C6H13N3O11P2Zn2 (P-1): theory against experiment

Volume. Calculations give 9.53 Å³/atom with r²SCAN+rVV10. Measurements give 9.92 Å³/atom (293 K, diffraction).